Within hybrid DFT (HSE06), AuC4N3 [P21/m] is found to have a theoretical electronic band gap of 3.1 eV.
Within rev-vdW-DF2, PbMgSe2 [Pmn21] is found to have a theoretical electronic band gap of 1.1 eV.
monoclinic ScTiTaO$_{6}$ [#12] was studied in hybrid DFT (HSE06), where its theoretical electronic band gap equals 4.0 eV.
trigonal Mo$_{3}$O$_{6}$(BO$_{3}$)$_{2}$ [#157] was studied in hybrid DFT (HSE06), where its theoretical electronic band gap equals 3.5 eV.
Within PBE0, Na2HfF6 [P-31m] is found to have a theoretical electronic band gap of 10.4 eV.
orthorhombic CsLi$_{2}$Cl$_{3}$ [#44] was studied in hybrid DFT (HSE06), where its theoretical electronic band gap equals 6.7 eV.
Ga2GeSe2 [P3m1] was studied in hybrid DFT (HSE06), where its theoretical electronic band gap equals 1.1 eV.
NaN3 [I-4m2] was studied in DFT (r2SCAN), where its theoretical electronic band gap equals 4.7 eV.
Within hybrid DFT (HSE06), orthorhombic CsHBr$_{2}$ [#64] is found to have a theoretical electronic band gap of 5.8 eV.
monoclinic Tl$_{2}$SnS$_{3}$ [#12] was studied in r2SCAN+rVV10, where its theoretical electronic band gap equals 1.1 eV. Experiment gives Tl2SnS3 (C2/m) a band gap of 1.44 eV (indirect).
rhombohedral LiBi$_{2}$NbO$_{6}$ [#146] was studied in DFT (r2SCAN), where its theoretical electronic band gap equals 3.5 eV.
Within DD-r2SCANH with spin-orbit coupling, cubic Ba$_{2}$InNbO$_{6}$ (barium indium niobate) [#225] is found to have a theoretical electronic band gap of 5.9 eV.
orthorhombic LiAuS [#67] was studied in hybrid DFT (HSE06), where its theoretical electronic band gap equals 2.2 eV.
MgHg2ZnS4 [Pc] was studied in hybrid DFT (HSE06), where its theoretical electronic band gap equals 2.0 eV.
beta-tungsten diphosphide was studied in DFT (r2SCAN), where its theoretical electronic band gap equals 0.0 eV. As measured, WP2 (Cmc21) has a band gap of 0 eV (a metal, no gap).
YOBr3 [Cmc21] was studied in hybrid DFT (HSE06), where its theoretical electronic band gap equals 2.3 eV.